Simulation summary

Q: What does DFT (r2SCAN) give for Lu2 O4 Sr1 [Fd-3m, #227]?
A: The density is 7.51 g/cm³, the energy above competing phases is 39 meV/atom and the cohesive energy is 6.71 eV/atom.

Q: What does a hybrid's calculation of manganese's light (HSE06 ΔSCF on r²SCAN+U's structure, scaled to measurement) give for Ca2 H2 O3 [P-3m1, #164]?
A: The energy of Mn²⁺'s emission is 1.75 eV.